We ran HSE on Ba2LaSbO6 in Fm-3m, cubic and found that its electron band mass is 0.42 m₀.

We ran mTASK on CaBNO5 in P3_121, trigonal and found that its electron band mass is 1.61 m₀.

When Li2GeCl4 in I4/mmm (on the lattice of Li2GeBr4) is calculated with rev-vdW-DF2, the electron band mass is 0.33 m₀.

When Bi2O2Se in I4/mmm (+1.5% uniaxial strain along [100]) is calculated with LAK (remark: doubtful: the result may have an error that comes from the set-up or the analysis), the electron band mass is 0.19 m₀. As measured, unstrained Bi2O2Se (tetragonal anti-ThCr2Si2 type, I4/mmm) has an electron mass of 0.17 m_e (single crystal, in the basal plane, Shubnikov-de Haas).

When BTe in Fmm2, orthorhombic (applied [010]–[100] shear of +3.38%) is calculated with TASK (remark: doubtful), the electron band mass is 0.37 m₀.

We ran LDA on CuBS2 in P2_1, monoclinic (+1.5% strain along [001], no Poisson relaxation) (remark: doubtful) and found that its electron band mass is 1.02 m₀.

We ran GGA-PBEsol on Sr3As2 in P-3m1, trigonal and found that its electron band mass is 0.42 m₀.

We ran TASK on YRhH6 in R-3m, rhombohedral and found that its electron band mass is 0.50 m₀.

When C10H16N2Se2 in P-1, triclinic (1 GPa) is calculated with r2SCAN+D3(BJ) (remark: doubtful), the electron band mass is 2.31 m₀.

We ran r2SCAN+D3(BJ) on ZrS3 in P21/m (+2.25% shear strain between [001] and [010]) and found that its electron band mass is 0.80 m₀.

When NaHg2GaS4 in P1, triclinic is calculated with GGA-PBEsol, the electron band mass is 0.10 m₀.

When BaHfAs2O8 in P-3m1 (on the lattice of BaHfP2O8) is calculated with r²SCAN, the electron band mass is 0.50 m₀.